Simulation summary

Task: estimate the r²SCAN+rVV10 result for the noncentrosymmetric orthorhombic Pca2₁ polymorph of ZrO₂ ((101) film, biaxial in-plane strain of 0%) (remark: not checked against measurements).
Answer: lattice constant a 5.271 Å, lattice constant b 5.061 Å and lattice constant c 5.083 Å

Q: What does r²SCAN give for CaSn₃ (Pm-3m) (remark: the lattice has imaginary phonons at 295 K in one or more functionals)?
A: The lattice constant a is 4.739 Å.
Experiment gives it a = 4.742 Å (ordered Cu3Au type).

Q: What does r²SCAN give for wurtzite ZnO with 25% Cd on the cation sublattice ((0001) growth plane, +1% biaxial strain, disorder represented by a single quasi-random Zn₃₆Cd₁₂O₄₈ supercell) (remark: not checked against measurements)?
A: The lattice constant a is 3.364 Å and the lattice constant c is 5.257 Å.

Q: What does LDA give for polar orthorhombic (Pca21) HfO₂ with Al on 12.5% of the cation sites and compensating vacancies on 3.12% of the O sites, with the dopants filling adjacent cation planes in turn, normal to the polar phase's b axis (variable-cell relaxation to zero stress, Hf₂₈Al₄O₆₂ supercell) (remark: not checked against measurements)?
A: The lattice constant a is 5.162 Å, the lattice constant b is 4.921 Å and the lattice constant c is 4.989 Å.

Q: What does r²SCAN+rVV10 give for rutile TiO2 with 2 Sc for Ti and 2 Sb for Ti in 8 formula units (lowest arrangement found, stress-free, space group C2/m, the ideal rutile cell's axes a ≤ b) (remark: not checked against measurements)?
A: The lattice constant a is 4.659 Å, the lattice constant b is 4.659 Å, the lattice constant c is 3.058 Å, the volume per formula unit is 33.18 Å³ and the largest deviation of a cell angle from 90° is 1.5 degrees.

Task: estimate the LDA result for the perovskite phase of CaHfO₃ (epitaxial (001) film, -3% in-plane biaxial strain, P21/m symmetry, axes apc ≤ bpc) (remark: not checked against measurements).
Answer: lattice constant a 3.819 Å, lattice constant b 3.819 Å, lattice constant c 4.025 Å, volume per formula unit 58.68 Å³, mean bond angle at the anions that join octahedra 143.3 degrees and largest deviation of a cell angle from 90° 2.0 degrees

Q: What does PBEsol give for calcium- and tin-codoped wurtzite GaN, with 12.5% and 12.5% of cation sites occupied, respectively (stress-free, Ga₃₆Ca₆Sn₆N₄₈ SQS supercell, one configuration) (remark: not checked against measurements)?
A: The lattice constant a is 3.299 Å and the lattice constant c is 5.306 Å.

Task: estimate the PBEsol result for polar o-HfO₂ with 18.8% of the cations replaced by Dy and 4.69% of the O sites left vacant as compensation (stress-free, Hf₂₆Dy₆O₆₁ SQS supercell, one configuration) (remark: not checked against measurements; the polar phase is strongly distorted).
Answer: lattice constant a 5.206 Å, lattice constant b 5.097 Å and lattice constant c 5.120 Å

Task: estimate the LDA result for O-deficient orthorhombic Pca2_1 ZrO₂ with uncompensated vacancies on 6.25% of the O sites (variable-cell relaxation to zero stress, Zr₃₂O₆₀ supercell) (remark: not checked against measurements).
Answer: lattice constant a 5.213 Å, lattice constant b 5.021 Å and lattice constant c 4.980 Å

Q: What does r²SCAN give for ReSiTi (P-62m)?
A: The lattice constant a is 6.776 Å and the lattice constant c is 3.229 Å.
When it is measured, a = 6.787, c = 3.223 Å.

Q: What does r²SCAN give for As₇Ca₂Ni₁₂ (P-6)?
A: The lattice constant a is 9.330 Å and the lattice constant c is 3.796 Å.

Q: What does r²SCAN+rVV10 give for zinc blende GaN with Zn on 16.7% of the cation sites and Ta on 8.33% of the cation sites (stress-free, one quasi-random Ga36Zn8Ta4N48 cell) (remark: not checked against measurements)?
A: The lattice constant a is 4.538 Å.

Task: estimate the LDA result for perovskite BaTiO3 with 3 Ca for Ba in 8 formula units (one quasi-random cell, stress-free, space group Pmm2, pseudocubic axes a ≤ b ≤ c) (remark: not checked against measurements).
Answer: lattice constant a 3.868 Å, lattice constant b 3.872 Å, lattice constant c 3.976 Å and volume per formula unit 59.55 Å³

Q: What does LDA give for oxygen-deficient Mg-doped rutile TiO₂ (1 Ti-site Mg and 1 O vacancy in 8 f.u.) (MoO₂-clamped (110) epitaxial film, most stable arrangement identified, space group P1, ideal rutile axis convention with a ≤ b) (remark: not checked against measurements; for one orientation of the dopants)?
A: The lattice constant a is 4.733 Å, the lattice constant b is 4.747 Å, the lattice constant c is 2.758 Å, the volume per formula unit is 30.99 Å³ and the largest deviation of a cell angle from 90° is 0.3 degrees.

Task: estimate the LDA result for the noncentrosymmetric orthorhombic Pca2₁ polymorph of HfO₂ ((111) film, biaxial in-plane strain of -3%) (remark: not checked against measurements).
Answer: lattice constant a 5.114 Å, lattice constant b 4.925 Å and lattice constant c 4.950 Å

Q: What does PBEsol give for cubic zinc-blende Al₀.₇₅Sc₀.₂₅N with 2.08% of the cations substituted by Ca and 2.08% by Hf (stress-free, Al₃₄Sc₁₂HfCaN₄₈ SQS supercell, one configuration) (remark: not checked against measurements)?
A: The lattice constant a is 4.523 Å.

Task: estimate the r²SCAN result for wurtzite GaN with Li on 2.08% of the cation sites and Hf on 4.17% of the cation sites (stress-free, one quasi-random Ga45Hf2LiN48 cell) (remark: not checked against measurements).
Answer: lattice constant a 3.202 Å and lattice constant c 5.194 Å

Q: What does r²SCAN+rVV10 give for In-substituted AlN in the layered hexagonal phase, kept flat, with In at 33.3% cation-site occupancy (+2% biaxial strain relative to the wurtzite phase's (0001) plane, one Al₃₂In₁₆N₄₈ SQS cell) (remark: not checked against measurements)?
A: The lattice constant a is 3.307 Å and the lattice constant c is 4.731 Å.

Task: estimate the PBEsol result for sodium- and aluminum-codoped wurtzite ZnO, with 16.7% and 16.7% of cation sites occupied, respectively (stress-free, Zn₃₂Na₈Al₈O₄₈ SQS supercell, one configuration) (remark: not checked against measurements).
Answer: lattice constant a 3.262 Å and lattice constant c 5.200 Å

Task: estimate the r²SCAN result for polar orthorhombic (Pca21) Hf0.5Zr0.5O2 with Gd on 6.25% of the cation sites and compensating vacancies on 1.56% of the O sites ((111) film at +1% biaxial strain, one quasi-random Hf15Zr15Gd2O63 cell) (remark: not checked against measurements).
Answer: lattice constant a 5.302 Å, lattice constant b 5.094 Å and lattice constant c 5.129 Å

Q: What does PBEsol give for perovskite SrTiO3 with 1 La for Sr and 1 Al for Ti in 4 formula units (lowest arrangement found, (001) film clamped to the lattice of LaNiO3, space group P2, pseudocubic axes a ≤ b) (remark: not checked against measurements; for one orientation of the dopants)?
A: The lattice constant a is 3.796 Å, the lattice constant b is 3.796 Å, the lattice constant c is 3.928 Å, the volume per formula unit is 56.58 Å³ and the mean bond angle at the anions that join octahedra is 170.2 degrees.

Task: estimate the r²SCAN+rVV10 result for Ruddlesden-Popper-type Ca₄Ti₃O₁₀ (sp. gr. P21/c, zero external stress, indexed on the ideal Ruddlesden-Popper cell, b ≥ a) (remark: the Ruddlesden-Popper cell can't hold tilts that may lower it).
Answer: lattice constant a 3.820 Å, lattice constant b 3.820 Å, lattice constant c 26.999 Å and volume per formula unit 196.93 Å³

Task: estimate the RPBE result for L11 CuPt (R-3m).
Answer: lattice constant a (hexagonal axes) 2.757 Å and lattice constant c (hexagonal axes) 13.073 Å

Q: What does LDA give for oxygen-deficient Al-doped rutile TiO₂ (2 Ti-site Al and 1 O vacancy in 16 f.u.) (most stable of the arrangements considered, (110) epilayer, 50% of the pseudomorphic strain on RuO₂, symmetry Cm, ideal rutile lattice directions, a no longer than b) (remark: not checked against measurements; the rutile cell can't hold a distortion that may lower it; for one orientation of the dopants)?
A: The lattice constant a is 4.488 Å, the lattice constant b is 4.488 Å, the lattice constant c is 2.995 Å, the volume per formula unit is 30.15 Å³ and the largest deviation of a cell angle from 90° is 1.2 degrees.

Q: What does r²SCAN give for sphalerite-type GaN with Zr occupying 12.5% of the cation sublattice and compensating vacancies occupying 4.17% of it (stress-free, Ga₄₀Zr₆N₄₈ SQS supercell, one configuration) (remark: not checked against measurements)?
A: The lattice constant a is 4.547 Å.

Q: What does RPBE give for CsCl-type LaZn (Pm-3m) (remark: the lattice has imaginary phonons at 295 K in one or more functionals)?
A: The lattice constant a is 3.814 Å.
In the lab, it shows a = 3.76 Å (B2).

Q: What does r²SCAN give for Al₂Ba₃Ge₂ (Immm) (cell setting with a < b < c)?
A: The lattice constant a is 4.349 Å, the lattice constant b is 5.162 Å and the lattice constant c is 20.023 Å.

Q: What does LDA give for polar orthorhombic ZrO₂ (space group 29) with a cation-site Ge fraction of 6.25% ((001) growth plane, 0% biaxial strain, disorder represented by a single quasi-random Zr₃₀Ge₂O₆₄ supercell) (remark: not checked against measurements)?
A: The lattice constant a is 5.228 Å, the lattice constant b is 4.998 Å and the lattice constant c is 5.019 Å.

Q: What does PBEsol give for the rutile polymorph of TiO₂ ((100) film strained 25% of the way to the lattice of MoO2, space group C2, the ideal rutile cell's axes) (remark: not checked against measurements; its symmetry isn't settled)?
A: The lattice constant a is 4.586 Å, the lattice constant b is 4.656 Å, the lattice constant c is 2.898 Å and the volume per formula unit is 30.94 Å³.

Q: What does r²SCAN give for ScSn₂ (I4₁/amd)?
A: The lattice constant a is 4.240 Å and the lattice constant c is 31.440 Å.
Measurements on it find a = 4.233, c = 31.039 Å (293 K).

Task: estimate the r²SCAN result for wurtzite GaN with 33.3% Yb on the cation sublattice (stress-free, Ga₃₂Yb₁₆N₄₈ SQS supercell, one configuration) (remark: not checked against measurements).
Answer: lattice constant a 3.377 Å and lattice constant c 5.284 Å

Task: estimate the PBEsol result for polar o-ZrO₂ with 6.25% of the cations replaced by Y and 1.56% of the O sites left vacant as compensation ((111) growth plane, -2% biaxial strain, disorder represented by a single quasi-random Zr₃₀Y₂O₆₃ supercell) (remark: not checked against measurements).
Answer: lattice constant a 5.215 Å, lattice constant b 5.033 Å and lattice constant c 5.080 Å